Computed values

Task: estimate the PET-OMat-S+D3(BJ) (machine-learned potential) result for Sr2Ca2Mg2As3P [Cm].
Answer: energy of formation -1.11 eV/atom

Q: What does r2SCAN give for cubic W3Ta [Pm-3n]?
A: The electron-phonon coupling constant λ is 0.631 and the electrons' mean free path at 300 K is 3.723 nm.

Q: What does LDA give for monoclinic BiRhI6 [C2]?
A: The volume is 34.3 Å³/atom.

Task: estimate the PET-OMAD-S+D3(BJ) (machine-learned potential) result for monoclinic antimony sulfobromide (SbSBr) [C2/m].
Answer: volume 24.2 Å³/atom
Experimentally, SbSBr (Pnma) has a volume of 26.18 Å³/atom (diffraction).

Q: What does HSE12 give for monoclinic CoPt2Ni [P2/m] (biaxial ε∥ = -1.2%, (001) plane)?
A: The net moment is 0.88 μB/atom.

Task: estimate the DD-PBE0 result for rhombohedral MgHfN2 [R-3m].
Answer: theoretical smallest direct gap 3.284 eV

Task: estimate the HSE06 result for Ba3B2Sn3O12 [P-62m] (on the lattice of Ba3B2Ti3O12).
Answer: theoretical smallest direct gap 5.356 eV

Task: estimate the SevenNet-l3i5 (machine-learned potential) result for monoclinic Ba3SrAu4Sn2 [C2].
Answer: shear modulus (Hill average) 10.89 GPa, Young's modulus (Hill average) 29.70 GPa, highest zone-centre vibration of the computed cell 96.43 cm⁻¹, energy of mixing from Ba2Au2Sn and Sr2Au2Sn in the Immm structure 3.429 meV/atom, Poisson's ratio (Hill average) 0.363 and longitudinal speed of sound in a polycrystal 2.507 km/s

Task: estimate the MEAM (force field) result for MnCoNi4 [Pmm2].
Answer: bulk modulus 186 GPa

Q: What does r2SCAN give for AgCuCdSnSeS3 [P1] (-1.5% biaxial strain in the (010) plane)?
A: The energy relative to the unstrained cell is 2.382 meV/atom and the mean in-plane stress, positive in tension is -1.086 GPa.

Task: estimate the AM05 result for cubic V3Fe [Pm-3n].
Answer: density of states within about 0.2 eV of the Fermi level 0.793 states/eV per atom

Q: What does HSE06 give for tetragonal Cu2CaGeTe4 [I-42m] (biaxial ε∥ = -0.8%, (100) plane)?
A: The volume is 30.5 Å³/atom.